trigonal Ga₂TeSe (P3m1) by PBE+D3(BJ) -> formation energy -0.42 eV/atom
monoclinic Be₂Br₃Cl (Cm) by DFT-LDA (remark: doubtful: it includes the strain energy of another functional's geometry) -> formation energy -1.37 eV/atom
hexagonal SrPtAs (P6₃/mmc) by DFT (PBE) -> formation energy -1.01 eV/atom
InGaBi2 (P-4m2) by DFT-LDA -> formation energy 0.04 eV/atom
rhombohedral SnGeSeTe (R3m) by DFT (PBE) (remark: doubtful: it includes the strain energy of another functional's geometry) -> formation energy -0.25 eV/atom
rhombohedral RbK₃Se₂Br₆Cl₆ (R3m) by PBE+D3 (remark: doubtful: it includes the strain energy of another functional's geometry) -> formation energy -1.47 eV/atom
TiVO4 (P-421m) by PW91 (remark: doubtful: it includes the strain energy of another functional's geometry) -> formation energy -2.81 eV/atom
trigonal ScCuS₂ (P3m1) by DFT (PBEsol) -> formation energy -1.35 eV/atom
triclinic HfSi₂GeO₈ (P-1) by DFT (PBEsol) -> formation energy -2.63 eV/atom
spinel MgRh₂O₄ by DFT (PBE) -> formation energy -1.30 eV/atom
orthorhombic Ru₂Br₃I₃ (Amm2) by PBE+D2 (remark: doubtful: it includes the strain energy of another functional's geometry) -> formation energy -0.41 eV/atom
trigonal In₆AsSb₅ (P3m1) by PET-MAD-S 1.6 (machine-learned potential) -> formation energy -0.25 eV/atom
rhombohedral V₂O₃ by DFT (PBE) -> formation energy -2.29 eV/atom; vs observed: formation enthalpy -1219 kJ/mol (298 K, Kubaschewski thermochemical tables)
monoclinic CoIr₃Si₄ (Pm) by rSCAN (remark: doubtful: it includes the strain energy of another functional's geometry) -> formation energy -0.61 eV/atom
orthorhombic Ti₂NbVO₈ (Immm) by DFT (PBEsol) (remark: doubtful: it includes the strain energy of another functional's geometry) -> formation energy -2.81 eV/atom
monoclinic Al₂Ga₆Te₃Se₃S₂ (Pm) by DFT (r2SCAN) (remark: doubtful: it includes the strain energy of another functional's geometry) -> formation energy -0.62 eV/atom
B20 CoSi (P2₁3) by SCAN (remark: doubtful: it includes the strain energy of another functional's geometry) -> formation energy -0.57 eV/atom; vs observed: formation enthalpy -100.8 kJ/mol (298 K)
monoclinic AlInPAs (Pm) by DFT (PBEsol) -> formation energy -0.34 eV/atom
Sc4Al3Cu (Im-3m) by DFT (r2SCAN) -> formation energy -0.43 eV/atom
rhombohedral YBiTe₃ (R3m) by DFT (PBE) (remark: doubtful: it includes the strain energy of another functional's geometry) -> formation energy -0.80 eV/atom
monoclinic Ge₂BiSbS₅ (Cm) by PET-OMat-S (machine-learned potential) -> formation energy -0.23 eV/atom
rhombohedral SnIn₂GeO₆ (R3) by SevenNet-0 (machine-learned potential) -> formation energy -1.45 eV/atom
monoclinic In₂AlGaP₃As (Pm) by rSCAN (remark: doubtful: it includes the strain energy of another functional's geometry) -> formation energy -0.46 eV/atom
monoclinic InGa₂Al₃As₅P (Cm) by PW91 (remark: doubtful: it includes the strain energy of another functional's geometry) -> formation energy -0.42 eV/atom